Formula; Space group; System; Theory; Remark; Result; experimental value
C7H13Cl2N; P212121, No. 19; -; r2SCAN+D3(BJ)-ATM; -; V/N 9.3 Å^3/atom; volume 9.96 Å³/atom (293 K, diffraction)
Zn2Hg2SSe3; P3m1, No. 156; at the lattice parameters of Cd2Hg2SSe3; HSE06; -; theoretical minimum direct band gap 0.599 eV; -
CaHfS3; R-3; -; PBEsol; -; V/N 22.9 Å^3/atom; -
PX-phase PTO; -; -3.6% axial strain in the [001] direction; PBEsol; -; "ΔE vs. the undeformed cell 9.305 meV/atom; σ_uniaxial (tensile > 0) -5.404 GPa"; -
WAu7; Fm-3m, No. 225; -; PBEsol; -; bulk modulus B_0 193 GPa; -
MnFe3PtNi3; P-4m2, No. 115; -; LDA; -; "electronic density of states near the Fermi level (within about 0.2 eV) 1.141 states/eV per atom; spin polarization near the Fermi level 18.00 %; maximum spin magnetic moment on a single atom 2.384 Bohr magnetons"; -
C6H6Br2N2O; P-1, No. 2; -; rVV10; -; V/N 11.8 Å^3/atom; -
AmOI; -; sheet; rev-vdW-DF2+U+SOC; -; "maximum spin magnetic moment on a single atom 5.765 Bohr magnetons; largest absolute orbital contribution to an atom's magnetic moment 1.725 Bohr magnetons"; -
Zn2In3MnS8; R-3m, No. 166; -; r2SCAN; -; "density 4.491 g/cm³; mean nearest-neighbour distance 2.421 Å; lattice parameter along the a axis 7.464 Å; unit-cell edge length c 18.09 Å; mean bond length between the Zn site and its 4 nearest neighbours 2.367 Å"; -
rhombohedral bismuth(III) selenide; -; -0.5% axial strain in the [11-20] direction; rev-vdW-DF2; -; theoretical minimum direct band gap 0.179 eV; unstrained Bi2Se3 (quintuple-layer structure, R-3m): band gap 0.3 eV (ARPES)
pyrite-type GeN2; -; -1% axial strain in the [111] direction; LDA; -; theoretical bandgap 2.67 eV; -
Sn3PbO8; Pm, No. 6; -; r2SCAN; -; "shortest Sn–neighbor distance in the first coordination shell 2.081 Å; distance from tin to the furthest atom in its first coordination sphere 2.312 Å"; -
C10H8N6; P21, No. 4; P = 0.5 GPa; HSE06+D3; -; electron effective mass m* 3.49 m₀; -
Sn3InN2; P63/mmc, No. 194; P = 16 GPa; BEEF-vdW; -; electronic density of states near the Fermi level (within about 0.4 eV) 0.260 states/eV per atom; -
TaV7; I4/mmm, No. 139; P = 4 GPa; HISS; -; theoretical bandgap 0.00 eV; -
MoWN4; P-6m2, No. 187; under biaxial strain of +3% in the (11-20) plane; HSE06; doubtful: two programs disagree under PBEsol; electron effective mass m* 0.45 m₀; -
BaGa2HfO6; R-3; -; PBEsol; -; electron effective mass m* 0.40 m₀; -
NaPb4Ta3O12; Im-3m, No. 229; -; HSE06; -; theoretical bandgap 3.37 eV; -
YUO4; P4/mmm, No. 123; -; PBEsol+U+SOC; -; "maximum spin magnetic moment on a single atom 0.927 Bohr magnetons; largest absolute orbital contribution to an atom's magnetic moment 1.387 Bohr magnetons"; -
Ag2FeSnS4; Fmm2; +1% biaxial strain in the (001) plane; HSEsol; -; maximum spin magnetic moment on a single atom 3.426 Bohr magnetons; -
YAB (YAl3B4O12); R32; at 4 GPa; r2SCAN; -; theoretical minimum direct band gap 6.222 eV; YAl3B4O12 (R32) at ambient pressure: optical gap 7.5 eV (ultraviolet transmission cutoff)
C10H8I2N2Pt; C2/c, No. 15; P = 1.5 GPa; LDA; doubtful; electron effective mass m* 2.21 m₀; -
Mg2SbAs3; Cmc21, No. 36; P = 1 GPa; r2SCAN; -; electron effective mass m* 0.38 m₀; -
SnSb2Te4; R-3m, No. 166; uniaxial ε_[1-100] = +1.5%, ε_⊥ = 0; evGW0@r2SCAN; -; theoretical minimum direct band gap 0.421 eV; -